ordered CaSe0.5Te0.5 (space group P-6m2)
functional: DFT (PBEsol)
volume: 34.9 Å³ per atom

BiSbOSe2 (space group Cmc21)
functional: r2SCAN meta-GGA
remark: doubtful
mean electronic relative permittivity: 13.78
long-wavelength refractive index (mean over directions): 3.712

CsNaMoCl6 (space group P312), -1.2% (0001) biaxial strain
functional: r2SCAN meta-GGA
strain normal to the (0001) plane: 1.259 %

W2P3 (space group P63/mmc)
functional: r2SCAN+D3(BJ)
density of states within about 0.2 eV of the Fermi level: 0.725 states/eV per atom

BaCa4Te5 (space group C2/m), -4.5% biaxial strain in the (001) plane
functional: r2SCAN meta-GGA
lowest optical phonon at the zone centre (negative if imaginary): 58.95 cm⁻¹

CuAg (space group P6/mmm)
functional: DFT (PBEsol)
volume: 16.1 Å³ per atom

CaAg2SiSe2S2 (space group C2)
functional: HSE06 hybrid DFT
highest zone-centre vibration of the computed cell: 516.0 cm⁻¹
energy of mixing from CaAg2SiSe4 and CaAg2SiS4 in the I222 structure: 4.313 meV/atom

SnO2 (space group P42/nmc)
functional: LC-ωPBE
calculated band gap: 8.54 eV
experiment: SnO2 (rutile, P42/mnm): band gap = 3.8 eV (powder, UV-vis-NIR diffuse reflectance)

Ir3Si (space group I4/mcm)
functional: PET-MAD-S 1.6 (machine-learned potential)
volume: 13.7 Å³ per atom

SO3 (space group P21/c), sheared by +1.5% between the [001] and [010] axes
functional: r2SCAN+D3(BJ)
calculated band gap: 6.19 eV

cubic Na3Sb, +2.25% (001) biaxial strain
functional: HSE06 hybrid DFT
calculated smallest direct gap: 1.039 eV
experiment: Na3Sb (hexagonal, Na3As type, P63/mmc): band gap = 1.1 eV (n-type)

Cu5In (space group C2/m), -3% (001) biaxial strain
functional: DFT (PBEsol)
volume: 12.4 Å³ per atom

KNaYScTe4 (space group P2/m)
functional: PBEsol+D3(BJ)-ATM
volume: 29.9 Å³ per atom

SrAl2Te4 (space group I422)
functional: DFT-LDA
calculated smallest direct gap: 1.481 eV

PdNb2S4Se2 (space group C2/m)
functional: vdW-DF-cx
density of states within about 0.2 eV of the Fermi level: 0.171 states/eV per atom

In2Ga2NSb3 (space group P3m1)
functional: r2SCAN meta-GGA
volume: 26.7 Å³ per atom

BeSe (space group P4/nmm), +1% strain along [100], no Poisson relaxation
functional: rVV10
lowest optical phonon at the zone centre (negative if imaginary): 123.8 cm⁻¹

Sc2ZrN3 (space group Immm)
functional: SevenNet-l3i5 (machine-learned potential)
volume: 11.8 Å³ per atom

CdHgSSe (space group Pmm2)
functional: r2SCAN meta-GGA
remark: without LO-TO splitting
highest zone-center phonon frequency: 249 cm⁻¹

ordered HfTe0.5Se0.5S4 (space group P-1)
functional: r2SCAN+D3(BJ)
density: 4.986 g/cm³
mean distance to the nearest neighbour: 2.537 Å
lattice constant a: 6.887 Å
lattice constant b: 6.917 Å
lattice constant c: 7.293 Å
mean distance from Te to its 6 nearest neighbours: 2.629 Å

Si2CSn (space group Fmm2), +1.5% biaxial strain in the (010) plane
functional: BEEF-vdW
lowest optical phonon at the zone centre (negative if imaginary): 140.5 cm⁻¹

wurtzite ZnS (space group P63mc), -1% biaxial strain in the (10-10) plane
functional: DFT (PBEsol)
lowest optical phonon at the zone centre (negative if imaginary): 67.07 cm⁻¹
mean lattice thermal conductivity at 300 K: 41.05 W/(m K)
lattice thermal conductivity across the c axis at 300 K: 40.91 W/(m K)
lattice thermal conductivity along the c axis at 300 K: 41.33 W/(m K)
mean lattice thermal conductivity at 300 K with a single isotope of each element: 46.89 W/(m K)
experiment: unstrained ZnS (phase not stated): thermal conductivity = 0.27 W/(cm K) (300 K, pulse method); unstrained ZnS (wurtzite, P63mc): thermal conductivity = 27 W/(m K) (in the basal plane); unstrained ZnS (zincblende, F-43m): thermal conductivity = 0.26 W/(cm K) (300 K)

B3AlAsSb3 (space group R3m)
functional: PET-OMAD-S (machine-learned potential)
shear modulus (Hill average): 46.60 GPa
Young's modulus (Hill average): 118.2 GPa
elastic constant C11: 136.7 GPa
elastic constant C12: 50.80 GPa
elastic constant C13: 51.37 GPa
elastic constant C33: 194.9 GPa

ScTaO4 (space group I-4m2), -2.25% strain along [001], no Poisson relaxation
functional: DFT-LDA
lowest optical phonon at the zone centre (negative if imaginary): 117.6 cm⁻¹